First-principles data

[PBE0@PBE] ordered HgIn1.5Ga0.5Se4 (C2): computed E_gap = 2.16 eV
[PBE] hafnium tungsten oxide HfWO4 (Cmmm), Sb_W, 25% Sb doping, -1% biaxial strain in the (001) plane ({001} in the parent tetragonal cell) (remark: doubtful): density of states within about 0.4 eV of the Fermi energy = 0.438 states/eV per atom
[PET-OMat-S (machine-learned potential)] ordered W0.75Mo0.25Se1.5Te0.5 (P-6m2), neutral W_Se (site 1 of 3), 36-atom cell, μi = μi(pure element) (remark: doubtful: it includes the strain energy of another functional's geometry): ΔEf = 5.25 eV
[PBEsol] Ga3AlAs4 (P-4m2), Sn substituting for Ga (site 2 of 2), under +1% of biaxial strain in the (001) plane, 16.7% Sn: lattice parameter along the a axis = 4.066 Å, average bond length at the dopant site (4 nearest neighbors) = 2.648 Å, change in cell volume per atom = 2.689 %
[PET-MAD-S 1.6+D3(BJ) (machine-learned potential)] Ru2GeSi (P21): polycrystalline shear modulus in the Voigt-Reuss-Hill approximation = 72.61 GPa, Young's modulus (Voigt–Reuss–Hill average) = 188.8 GPa, νH = 0.300, longitudinal sound speed in the polycrystalline material = 5.222 km/s, aggregate shear-wave velocity VS = 2.791 km/s, θD^el = 389.9 K
[SevenNet-0 (machine-learned potential)] ordered Ge0.5Si2.5N4 (Pm), neutral O_i, 28-atom cell, μi = μi(pure element): ΔEf = 1.92 eV
[PET-MAD-S 1.6+D3(BJ) (machine-learned potential)] zinc bismuth selenide ZnBi2Se4 (R-3m), nanosheet, 2L: cleaving energy = 0.38 J m-2
[PBE] ordered Al0.25Ga0.75N (P-43m): cell volume per atom = 11.6 Å^3/atom
[PBE] (11-20) rhombohedral Al4C3 surface, thickness t = 6.7 Å: computed E_gap = 1.45 eV; vs experiment: bulk Al4C3 (R-3m): band gap 2.3 eV (single crystal, optical absorption)
[PBEsol] ordered In0.8Ga0.2Sb (R3m) (remark: doubtful): density of states within about 0.2 eV of the Fermi energy = 0.027 states/eV per atom
[PW91] K, thin (001)-oriented layer, t ≈ 8 Å, outermost K atoms replaced with Li: workfunction = 2.68 eV
[HSE06@PBE] (0001) α-quartz GeO2 surface (P3_121), thickness t = 7.6 Å: computed E_gap = 4.54 eV; vs experiment: bulk GeO2 (hexagonal, quartz type, P3121): band gap 6.6 eV
[LDA] Au4CuAgSn6 intermetallic (P3m1): density of states within about 0.4 eV of the Fermi energy = 0.350 states/eV per atom
[PBEsol+D3(BJ)] ordered Mg0.25Cd0.25Zn0.5O (P3m1) (remark: doubtful: it includes the strain energy of another functional's geometry): formation energy from the elements = -1.65 eV/atom
[PBE] hafnium vanadium oxide HfVO4 (Cmmm), (010) slab, thickness t = 13.3 Å (remark: doubtful): spin polarization around the Fermi energy = 100 %
[PBEsol] Ta2WMo2 intermetallic (Fmmm), (010) slab, thickness t = 9.1 Å: workfunction = 4.78 eV
[PBE] (101) β-Cu2HgI4 surface, thickness t = 11.1 Å: surface energy σ = 0.06 J m-2
[LDA] Ag9GaSn2 (P-3m1) (remark: doubtful: it includes the strain energy of another functional's geometry): formation energy from the elements = 0.03 eV/atom
[PBEsol] (10-10) Ta2GaC MAX phase surface (P6_3/mmc), thickness t = 8.0 Å: workfunction = 4.34 eV
[LDA] ordered GeS0.5Te0.125Se0.375 (Cm): conduction-band effective mass = 0.22 m_0
[vdW-DF-C09] niobium tungsten molybdenum sulfide NbWMo2S8 (P1), Bi_S (site 6 of 8), sublattice concentration 1/16 (remark: doubtful: the average over energy may be far from the value at the Fermi level itself, and can even change the other way): density of states within about 0.4 eV of the Fermi energy = 0.247 states/eV per atom
[PBE] MnFeNi intermetallic (P3m1), (11-20) slab, thickness t = 4.9 Å (remark: doubtful): workfunction = 4.46 eV
[PBE] ordered Hf0.25Ti0.75N (Pmmm): density of states within about 0.4 eV of the Fermi energy = 0.408 states/eV per atom
[LDA] zirconium tin sulfide ZrSnS4 (P2/m), nanosheet, 1 monolayer: cleaving energy = 0.27 J m-2
[PBE0] hafnium zirconium selenide Hf2ZrSe6 (P-3m1), Ti_Zr, sublattice concentration 1/4: computed width of the largest electronic gap close to EF = 1.247 eV, computed highest occupied to lowest unoccupied eigenvalue gap = 1.247 eV
[PET-OMat-S (machine-learned potential)] Pb4SnSe4Te (R3m): lowest zone-centre optic mode frequency (negative when imaginary) = 20.86 cm^-1
[PBEsol+D3(BJ)] ordered Si0.5Ge0.5O2 (Cmmm), neutral V_Ge, 24-atom supercell at -2.25% (001) epitaxial strain, {001} in tetragonal indexing (remark: doubtful: the moment doesn't fit the electron count, so bands are partly filled on this k-mesh): total spin moment ms of the cell = 3.244 μ_B, highest spin moment of any atom = 0.416 μ_B
[PBEsol] Pd2LiBi intermetallic (Fm-3m), (110) slab, thickness t = 4.6 Å: density of states within about 0.2 eV of the Fermi energy = 0.413 states/eV per atom
[PBEsol] Ba5SrO6 (C2/m), neutral Ba vacancy (site 1 of 3), 24-atom cell: total spin moment ms of the cell = 2 μ_B, highest spin moment of any atom = 0.212 μ_B
[EAM (force field)] W3Mo2 (Fmmm), (010) surface, 4.5 Å film: surface energy σ = 2.40 J m-2
[PBEsol] (010) ordered Mg0.75Zn0.25O surface (C2/m), thickness t = 7.5 Å: ionization potential = 4.64 eV
[LDA] Zr2CS MAX phase: density of states within about 0.4 eV of the Fermi energy = 0.239 states/eV per atom